Crystal & Symmetry & observed & Theory & Remark & Result \\
\hline
tetragonal barium tungstate & - & a = 5.614, c = 12.715 Å (tetragonal) & r2SCANh & - & unit-cell parameter a 5.642 Å; lattice constant c 12.654 Å \\
shcherbinaite (vanadium pentoxide) & - & a = 11.493, b = 3.562, c = 4.369 Å (powder X-ray diffraction, on the paper's own axes) & PBE0 & - & unit-cell parameter a 3.547 Å; b lattice parameter 11.306 Å; lattice constant c 4.812 Å \\
rock-salt lanthanum monoselenide & Fm$\bar{3}$m & a = 6.06 Å (diffraction) & optB86b-vdW & - & unit-cell parameter a 6.065 Å \\
CdCu$_{2}$S$_{4}$Si & Pmn2$_{1}$ & a = 7.609, b = 6.481, c = 6.249 Å (single crystal, 296 K, single-crystal XRD, on the paper's own axes) & HSEsol & - & unit-cell parameter a 7.561 Å; b lattice parameter 6.418 Å; lattice constant c 6.201 Å \\
chalcopyrite silver indium selenide & - & a = 6.109 Å (chalcopyrite) & LDA & - & unit-cell parameter a 5.986 Å; lattice constant c 11.766 Å \\
full-Heusler GaMn$_{2}$V & - & a = 5.895 Å (polycrystal, 295 K, neutron diffraction) & r2SCAN+rVV10 & - & unit-cell parameter a 6.023 Å \\
FeBr2 & P-3m1 & a = 3.75, c = 6.18 Å (CdI2 type (C6)) & revPBE & it relaxed far from the starting structure & unit-cell parameter a 3.796 Å; lattice constant c 8.653 Å \\
OsGe2 & C2/m & - & BEEF-vdW & - & unit-cell parameter a 9.130 Å; b lattice parameter 3.137 Å; lattice constant c 7.786 Å; crystallographic angle β 119.18 ° \\